[r2SCAN+rVV10] CrO2F2 [P21/c] (remark: doubtful: a label or description may not fit the structure that was computed): length of lattice vector a = 7.912 angstrom, lattice constant b = 4.228 angstrom, unit-cell edge length c = 8.211 angstrom; vs experimental value: a = 5.655, b = 4.853, c = 9.116 Å (single crystal, 153 K, single-crystal X-ray diffraction, on the paper's own axes)
[r2SCAN] cubic In3GaBi4 [P-43m]: length of lattice vector a = 6.457 angstrom
[r2SCAN] tetragonal Ag2ZnSnTe4 [I-42m]: length of lattice vector a = 6.279 angstrom, unit-cell edge length c = 13.05 angstrom
[r2SCAN] trigonal Hf6CoP2 [P31m], Ta-on-Hf substitution (TaHf) (14-fold site), on 1 of 18 sublattice sites: length of lattice vector a = 7.267 angstrom, unit-cell edge length c = 3.481 angstrom, average of the 2 shortest interatomic distances from the doping site = 2.469 angstrom, ΔV/V (per-atom volumes) = -0.782 %
[r2SCAN] monoclinic MgPb7Se8 [C2/m]: length of lattice vector a = 28.24 angstrom, lattice constant b = 4.305 angstrom, unit-cell edge length c = 7.509 angstrom, β (conventional cell) = 94.74 degrees
[r2SCAN] Ba2LaRh [P4/nmm], Y substituting for Ba (13-fold site), 1 in 16: length of lattice vector a = 4.150 angstrom, average distance from the dopant site to its nearest neighbor = 2.577 angstrom
[r2SCAN] A15 Nb3Pt, Ga-on-Nb substitution (GaNb), on 1 of 24 sublattice sites: length of lattice vector a = 5.163 angstrom, average of the 14 shortest interatomic distances from the doping site = 2.996 angstrom, ΔV/V (per-atom volumes) = -0.448 %
[r2SCAN] monoclinic Pb5SnS2Te4 [Pm], Bi-on-Pb substitution (BiPb) (site 3 of 5), on 1 of 10 sublattice sites: length of lattice vector a = 7.705 angstrom, lattice constant b = 4.507 angstrom, unit-cell edge length c = 10.97 angstrom, average of the 6 shortest interatomic distances from the doping site = 3.107 angstrom, ΔV/V (per-atom volumes) = -0.671 %
[PBEsol] Hf2ZnC, film, in (10-10) orientation,, around 8 Å in thickness, indices relative to the ordered structure's axes: length of lattice vector a = 3.232 angstrom, lattice constant b = 14.10 angstrom, mean distance to the closest neighbouring atom = 2.299 angstrom, geometric thickness (center to center of the outermost atoms) = 6.715 angstrom
[r2SCAN] orthorhombic Ag3PTe4 [Pmn21], Br-on-Te substitution (BrTe) (site 3 of 3), 12.5% Br-doped: length of lattice vector a = 8.719 angstrom, lattice constant b = 7.787 angstrom, unit-cell edge length c = 7.249 angstrom, average of the 4 shortest interatomic distances from the doping site = 2.878 angstrom, ΔV/V (per-atom volumes) = 0.775 %
[PBEsol] cotunnite HfO2 [Pnma], Ni-on-Hf substitution (NiHf), on 1 of 8 sublattice sites: length of lattice vector a = 5.607 angstrom, lattice constant b = 3.255 angstrom, unit-cell edge length c = 6.405 angstrom, average of the 9 shortest interatomic distances from the doping site = 2.286 angstrom, ΔV/V (per-atom volumes) = -0.551 %
[r2SCAN] monoclinic Al3N2P [Cm]: length of lattice vector a = 12.45 angstrom, lattice constant b = 3.341 angstrom, unit-cell edge length c = 7.974 angstrom
[r2SCAN] orthorhombic SrZrO3 [Pnma], Rb-on-Sr substitution (RbSr), on 1 of 8 sublattice sites: length of lattice vector a = 5.852 angstrom, lattice constant b = 8.238 angstrom, unit-cell edge length c = 5.830 angstrom, average of the 8 shortest interatomic distances from the doping site = 2.914 angstrom, ΔV/V (per-atom volumes) = 1.191 %
[r2SCAN] hR6-CaSi2: length of lattice vector a = 3.870 angstrom, unit-cell edge length c = 30.33 angstrom; vs experimental value: a = 3.88, c = 30.4 Å (C12)
[HSE06+D3] trigonal LaH2I [P-3m1], Y-on-La substitution (YLa), 25% Y-doped: length of lattice vector a = 4.026 angstrom, unit-cell edge length c = 11.43 angstrom, average of the 7 shortest interatomic distances from the doping site = 2.384 angstrom, ΔV/V (per-atom volumes) = -3.622 %
[PBEsol] Cr4AuGeC2 [P-6m2]: length of lattice vector a = 2.878 angstrom, unit-cell edge length c = 12.43 angstrom, density = 9.344 g/cm^3, mean distance to the closest neighbouring atom = 2.124 angstrom, shortest interatomic distance d_min = 1.927 angstrom